Calculated properties

Calculations on wurtzite LiCl (at p = 2 GPa) with DFT-PBE yield a V/N of 19.5 Å^3/atom. Experimentally, LiCl (Fm-3m) at ambient pressure has a volume of 17.00 Å³/atom (diffraction).
Calculations on CdAs2 (I4122) (+3% biaxial strain in the (001) plane, other dimensions held) with DFT-PBEsol yield a ⟨dNN⟩ of 2.553 angstrom, a min. Cd–1NN distance of 2.740 angstrom and a maximum distance from Cd to its first-shell neighbors of 2.740 angstrom.
Calculations on tetragonal HfSnO4 (#115) with DFT (LDA) yield a calculated band gap Eg of 2.04 eV.
Calculations on trigonal Zn6SSe5 (#156) with PET-MAD-S 1.6 (machine-learned potential) yield an E_f of -0.89 eV atom⁻¹.